Formula; Space group; Case; Theory; Remark; Result; experiment
Cu3VSe2Te2; I-4m2; -; r2SCAN; -; volume 23.7 Å³/atom; -
cubic BaNbO3; -; +1% equibiaxial strain in (111); PBEsol; -; volume 13.7 Å³/atom; unstrained BaNbO3 (Pm-3m): volume = 13.18 Å³/atom (diffraction)
HfZrZn2Ga4; I4/mmm; -; LAK; -; density of states within about 0.2 eV of the Fermi level 0.224 states/eV per atom; -
HgZn4S5; I-4; -; r2SCAN; -; computed smallest direct gap 1.912 eV; -
TaVPd; P4mm; pressurized to 3 GPa; r2SCAN; -; density of states within about 0.2 eV of the Fermi level 0.858 states/eV per atom; -
Zr2AuZn3; R-3m; -; SOGGA11; -; density of states within about 0.2 eV of the Fermi level 1.323 states/eV per atom; -
cubic titanium trialuminide; -; -3% strain applied along the [110] axis; revTPSS; -; volume 15.1 Å³/atom; -
CrRh3; Pm-3m; -; r2SCAN+SOC; -; "density of states within about 0.2 eV of the Fermi level 0.986 states/eV per atom; largest spin moment on one atom 2.876 μB; largest orbital moment on one atom, in size 0.037 μB"; -
MgCd3Se4; C2/m; -; HSE06; -; computed band gap 0.67 eV; -
Sn3SeTe2; P-3m1; -; AM05; -; lowest optical phonon at the zone centre (negative if imaginary) 20.16 cm⁻¹; -
Cu2CdGeS2Te2; Fmm2; +0.75% strain applied along the [001] axis; LDA; -; computed band gap 0.00 eV; -
HfZr2Pt4Sb4; I-42m; -; PET-OMAD-S (machine-learned potential); without LO-TO splitting; highest zone-center phonon frequency 220 cm-1; -
Zr3TiS8; R-3m; at 4 GPa; r2SCAN+D3(BJ); -; volume 20.5 Å³/atom; -
C2H6Cd; P21/c; at 0.5 GPa; HSE06+D3; -; "longest distance from Cd to its first shell of neighbours 2.133 Å; change in volume -5.631 %"; -
Hf3ZrNi4Ga2Sb2; C2; -2.4% strain applied along the [001] axis; r2SCAN; -; computed smallest direct gap 0.495 eV; -
NaIBr2; R-3m; -; PBE0-1/3+SOC; -; computed band gap 3.40 eV; -
Ir4Mn; C2/m; -; rMS-RPBEl; -; net magnetic moment 0.00 μB/atom; -
alpha-Ti3Au; -; -; r2SCAN; without LO-TO splitting; highest zone-center phonon frequency 262 cm-1; -
L12 Mn3Ge; -; -; TM; -; net magnetic moment 1.34 μB/atom; Mn3Ge (D0_22, I4/mmm): saturation moment per atom = 0.23 μB (298 K, composition Mn3.4Ge)
Ca3CdO4; Pmmm; -; r2SCAN; -; computed band gap 2.77 eV; -
MnZnS2; P3m1; AFM, alternating (10-11) planes; LDA; -; computed band gap 1.08 eV; -
Sr2HfSe4; P21/m; -; GLLB-SC; -; computed smallest direct gap 3.951 eV; -
W5Se6Te4; P-3m1; -; r2SCAN+rVV10; -; formation energy -0.14 eV/atom; -
ScTi2Cr3; P4/mmm; ε_biax = +3.6% in the (001) plane, all other strains zero; PBEsol; doubtful; net magnetic moment 0.00 μB/atom; -
ScCr2AlO6; R3; +1.6% strain applied along the [0001] axis; r2SCAN; -; volume 9.9 Å³/atom; -
hafnium silicon selenide; P4/nmm; +1% equibiaxial strain in (100); PBEsol; -; computed band gap 0.00 eV; -
stannous oxide; Cmce; -; r2SCAN+D3(BJ); -; volume 17.7 Å³/atom; SnO (P4/nmm): volume = 17.48 Å³/atom (diffraction)
C20H14N2O8; P-1; -; r2SCAN+D3(BJ); doubtful: two programs disagree under rVV10; "lattice constant a 3.682 Å; shortest distance from O to its first shell of neighbours 1.029 Å"; a = 10.261, b = 12.294, c = 3.775 Å (single crystal, 296 K, single-crystal diffraction, on the paper's own axes)
Ti4Ir2Co; R-3m; -; PET-OMat-S (machine-learned potential); -; bulk modulus 169 GPa; -
BaYCu2Si2; P-3m1; -; LDA; -; volume 20.3 Å³/atom; -
Cs2PbZn2S4; C2/m; -0.8% biaxial strain in the (001) plane; LDA; -; hole mass (harmonic mean over directions) 1.139 m_e; -
MnNi6In; P4/mmm; -; r2SCAN; -; formation energy -0.12 eV/atom; -